Calculated properties

A Cd atom occupying an In lattice site in Ba5InSi2 in Fmmm, No. 69 (on 1 of 4 sublattice sites) was studied in r2SCAN, where its lattice constant a equals 12.20 Å, its lattice constant b equals 12.20 Å, its lattice constant c equals 17.46 Å, its mean distance from the doped site to its 8 nearest neighbours equals 3.763 Å and its change in volume per atom equals 0.288 %.

L21 Zr2TiAl was studied in r2SCAN, where its lattice constant a equals 6.855 Å, its density equals 5.306 g/cm³, its mean distance to the nearest neighbour equals 2.968 Å and its shortest distance between two atoms equals 2.968 Å. When Zr2TiAl (Fm-3m) is measured, a = 6.842 Å.

Within r2SCAN, Ga substituting for Nb in A15 Nb3Pt in Pm-3n (1 in 24) is found to have a lattice constant a of 5.163 Å, a mean distance from the doped site to its 14 nearest neighbours of 2.996 Å and a change in volume per atom of -0.448 %.

Ga substituting for Ge (site 6 of 8) in Ge8SSe5Te2 in Pm (1 in 16) was studied in r²SCAN+rVV10, where its lattice constant a equals 9.264 Å, its lattice constant b equals 3.846 Å, its lattice constant c equals 11.81 Å, its mean distance from the doped site to its 3 nearest neighbours equals 2.676 Å and its change in volume per atom equals -0.759 %.

BaTiO3 (barium titanate) in Amm2, No. 38 was studied in HSE06, where its lattice constant a equals 3.942 Å, its lattice constant b equals 5.709 Å and its lattice constant c equals 5.751 Å. When BaTiO3 (Amm2) is measured, a = 3.99, b = 5.669, c = 5.682 Å (diffraction, on the paper's own axes).

Within r2SCAN, Pd3Cd in Pm-3m, No. 221 is found to have a lattice constant a of 3.996 Å, a density of 11.23 g/cm³, a mean distance to the nearest neighbour of 2.826 Å and a mean distance from Pd to its 12 nearest neighbours of 2.826 Å.

In substituting for Pb in CsNaPbF6 in P312 (25% In) was studied in r2SCAN, where its lattice constant a equals 5.931 Å, its lattice constant c equals 6.250 Å, its mean distance from the doped site to its 6 nearest neighbours equals 2.063 Å and its change in volume per atom equals -0.907 %.

MgZnSn in Cmc21 was studied in r2SCAN, where its lattice constant a equals 4.469 Å, its lattice constant b equals 7.751 Å and its lattice constant c equals 7.319 Å.

Within HSE06, K2NiF4-type Ca2SiO4 in I4/mmm is found to have a lattice constant a of 3.569 Å, a lattice constant c of 11.65 Å, a density of 3.854 g/cm³, a mean distance to the nearest neighbour of 1.943 Å and a mean distance from Si to its 6 nearest neighbours of 1.791 Å. In the lab, it shows a = 3.564, c = 11.66 Å (α_HP). In the lab, Ca2SiO4 (belite) shows a density of 3.28 g/cm³.

Within PBEsol, Ru2Co3Cu5 in P-6m2 is found to have a lattice constant a of 2.563 Å and a lattice constant c of 20.31 Å.

Sc4FeCu3 in Pmmm, No. 47 was studied in r2SCAN, where its lattice constant a equals 3.208 Å, its lattice constant b equals 4.553 Å, its lattice constant c equals 9.036 Å, its density equals 5.364 g/cm³, its mean distance to the nearest neighbour equals 2.728 Å and its mean distance from Fe to its 8 nearest neighbours equals 2.730 Å.

Rh3NiAl4 in P4/mmm, No. 123 was studied in r2SCAN, where its lattice constant a equals 2.964 Å, its lattice constant c equals 11.70 Å, its density equals 7.675 g/cm³, its mean distance to the nearest neighbour equals 2.546 Å and its mean distance from Ni to its 8 nearest neighbours equals 2.499 Å.